Computed values

PBEsol+DMFT run on CsRbNiC2 (space group P-6m2) finished: maximum dynamically screened moment of a d shell in the paramagnetic state = 0.000 μ_B, largest unscreened (instantaneous) d-shell local moment = 0.924 μ_B
SevenNet-l3i5 (machine-learned potential) run on YTaO4 (space group Cmc21, orthorhombic) finished: atomic volume = 13.6 Å3/atom [measured: YTaO4 (P2/c): volume = 12.21 Å³/atom (diffraction)]
PBEsol run on hexagonal La2O2S (space group P-3m1, trigonal), -3% uniaxial strain along [1-100] finished: atomic volume = 19.1 Å3/atom [measured: unstrained La2O2S (P-3m1): volume = 19.70 Å³/atom (diffraction)]
MGGAC run on Cu3ZnAl2 (space group Imma, orthorhombic) finished: calculated VBM–CBM gap = 0.00 eV